According to DFT-PBEsol, aluminum indium oxide (AlIn₃O₄) in Amm2, no. 38 has an electron effective mass m* of 0.19 m0.
At the DFT-PBEsol level, C₅MoSi₂W₂ in P3m1, no. 156 shows a cell volume per atom of 11.7 Å^3/atom.
According to DFT-PBEsol, L10 AuCu (-1% axial strain in the [100] direction) has a density of states within about 0.2 eV of the Fermi energy of 0.266 states/eV per atom, an average Fermi velocity of 9.887 10⁵ m/s, a strain energy per atom of 0.666 meV per atom and an applied uniaxial stress (σ > 0 for tension) of -1.663 GPa.
According to PET-OMat-S (machine-learned potential), GeN₂Na₂ in I4/mmm, no. 139 has a frequency of the lowest Γ-point optical mode (negative values denote imaginary frequencies) of 106.2 cm^-1.
At the r²SCAN+D3(BJ)-ATM level, barium tantalum oxide (Ba₃Ta₂O₈) in R-3m, no. 166 (remark: doubtful: it includes the strain energy of another functional's geometry) shows a formation enthalpy of -3.26 eV per atom.
According to PET-MAD-S 1.6 (machine-learned potential), Al₃Ba₂InSe₄Te₄ in Pm, no. 6 has a bulk modulus B_0 of 25 GPa.
According to DFT-PBEsol, calcium copper phosphide (CaCu₄P₂) in R-3m, no. 166 has a calculated band-gap energy of 0.00 eV.
According to PET-MAD-S 1.6 (machine-learned potential), KLi2SbSe3S in Cm has a formation enthalpy of -0.98 eV per atom.
According to DFT-PBEsol, BaMgPdCd in R3m (remark: without LO-TO splitting) has a highest optical phonon frequency at Γ of 257 cm^-1.
According to DFT-HSE06, MgSSe₄Zn₄ in R3m, no. 160 has a cell volume per atom of 23.1 Å^3/atom.
According to DFT-r2SCAN, nickel aluminum germanide (Ni₄AlGe₃) in Im-3m, no. 229 (remark: without LO-TO splitting) has a highest optical phonon frequency at Γ of 290 cm^-1.
At the PBE0 level, silver mercury indium telluride (Ag₃Hg₂In₃Te₈) in P-4, no. 81 shows a calculated minimum vertical band gap of 1.280 eV.
According to CAM-B3LYP, lanthanum scandium indium oxide (La₂ScInO₆) in R-3, no. 148 (using the La₂AlInO₆ cell parameters) has a calculated minimum vertical band gap of 9.750 eV.
According to DFT-PBEsol, As₂BaO₁₁V₂ in R-3m, no. 166 (remark: doubtful) has a hole effective mass m_h* harmonically averaged over directions of 1.555 m0.
At the DFT-r2SCAN level, cesium manganese fluoride (Cs₂MnF₅) in P4/mmm, no. 123 shows a formation enthalpy of -3.05 eV per atom.
According to DFT-PBEsol, CaCu₂S₄Si in I-42m, no. 121 (remark: without LO-TO splitting) has a highest optical phonon frequency at Γ of 511 cm^-1.
At the PET-OMAD-S+D3(BJ) (machine-learned potential) level, GeP₂Zn in I-42d, no. 122 (using the ZnGeAs₂ cell parameters) (remark: without LO-TO splitting) shows a highest optical phonon frequency at Γ of 337 cm^-1. Measurements on unstrained GeP2Zn (I-42d) find a highest zone-centre phonon of 399 cm⁻¹ (optical phonon spectroscopy).
According to PET-OMat-S (machine-learned potential), magnesium telluride (MgTe) in F-43m, no. 216 has a κ_l,avg (300 K) of 14.30 W/mK and a κ_l,avg (300 K, no isotope scattering) of 14.81 W/mK.
At the SCAN level, the Ni-Pt-Cu-Al compound NiPtCuAl in Pmmm, no. 47 (using the AgPtCuAl cell parameters) shows a density of states within about 0.2 eV of the Fermi energy of 0.307 states/eV per atom, an average Fermi velocity of 4.217 10⁵ m/s and a largest atomic spin magnetic moment of 0.000 μ_B.
At the M05-2X level, gold rhodium oxide (AuRhO₂) in P6₃/mmc, no. 194 shows a calculated minimum vertical band gap of 5.954 eV.
At the DFT-r2SCAN level, AlAsGa₄P₄ in Imm2, no. 44 (-1.6% equibiaxial strain in (010)) shows a cell volume per atom of 20.3 Å^3/atom.
At the DFT-r2SCAN level, AlAsGaIn₂Sb₃ in P1, no. 1 (+2% equibiaxial strain in (001)) shows a cell volume per atom of 30.8 Å^3/atom.
According to DFT-r2SCAN, Ta3Fe3Ni3AlGa2 in Imm2 has an average distance between Ga and its 8 nearest neighbours of 2.580 Å.
At the AM05 level, BaCaClP in R3m, no. 160 shows an electron effective mass m* of 0.51 m0.